With LAK, we obtain for lanthanum manganese silicide (LaMnSi2) [Cmcm] (+3.6% biaxial strain in the (100) plane, other dimensions held) a magnetic moment of 0.86 μB per atom. In experiments on unstrained LaMnSi2 (Cmcm), the saturation moment per atom is 0.45 μB (powder, 4.2 K, magnetisation extrapolated to infinite field).